DFT results

- InB2N3 (P63/m), at 2 GPa: DFT-LDA theoretical smallest direct gap 1.692 eV
- C$_9$H$_5$N (P$\bar{1}$, #2), pressure: 1 GPa: DFT-LDA theoretical smallest direct gap 2.829 eV
- strontium calcium yttrium oxide SrCaY4O8 (F-43m): HSE theoretical smallest direct gap 5.724 eV
- yttrium scandium gallium oxide YScGa$_2$O$_6$ (P$\bar{3}$, #147): r²SCAN theoretical smallest direct gap 3.513 eV
- calcium lead sulfide CaPb$_2$S$_3$ (I4/mmm, #139): PBE0 theoretical smallest direct gap 2.247 eV
- Ca2BiInS5 (Cmc21), at 2 GPa: AM05 theoretical smallest direct gap 1.847 eV
- barium lanthanum tantalum oxide Ba$_2$LaTaO$_6$ (P2$_1$/c, #14): HSE theoretical smallest direct gap 5.193 eV
- intermetallic Nb$_2$Ru$_3$Sn$_2$ (R3m, #160), +2.25% shear deformation between [1$\bar{1}$00] and [11$\bar{2}$0]: r²SCAN theoretical smallest direct gap 0.828 eV
- barium tin telluride Ba$_2$SnTe$_3$ (C2/c, #15): HSE theoretical smallest direct gap 2.327 eV
- tin telluride SnTe (Pnma, #62), ε_[010] = +0.5%, uniaxial: HSE theoretical smallest direct gap 0.945 eV [expt.: unstrained SnTe (rock salt, Fm-3m): band gap 0.18 eV]
- spinel Zr$_3$N$_4$: r²SCAN theoretical smallest direct gap 1.147 eV [expt.: Zr3N4 (cubic (c-Zr3N4), I-43d): band gap 1.6 eV]
- Sr3Bi2Se6 (R-3m), -1.2% uniaxial strain along [1-100]: rev-vdW-DF2 theoretical smallest direct gap 0.635 eV